Computed values

formula	space group	case	measured	theory	remark	result
Ga₂ScYZn₂	No. 164	-	-	GGA-PBEsol	-	min. optical phonon freq. at Γ (imag. as negative) -77.37 1/cm
NbCdGa2	P4/mmm	on the lattice of HfCdGa2	-	MS2	-	DOS within ~0.2 eV of E_F 0.587 states/eV per atom; average Fermi velocity 4.625 10⁵ m/s
BaMn₂Sb₂	No. 139	under uniaxial strain of +3% in the [100] direction	unstrained BaMn2Sb2 (tetragonal ThCr2Si2-type, I4/mmm): ordered moment 3.83 μB (single crystal, for Mn, 6 K, single-crystal neutron diffraction)	HSE	not the ground state	DOS within ~0.2 eV of E_F 0.140 states/eV per atom; DOS spin polarization near E_F -28.04 %; largest on-site spin moment 4.643 μB
ZrPt7	Fm-3m	-	-	MACE-MPA-0 (machine-learned potential)	-	v_L (polycrystal) 4.160 km/s; transverse elastic wave velocity in the polycrystal 1.911 km/s; Debye characteristic temperature from elastic data 253.0 K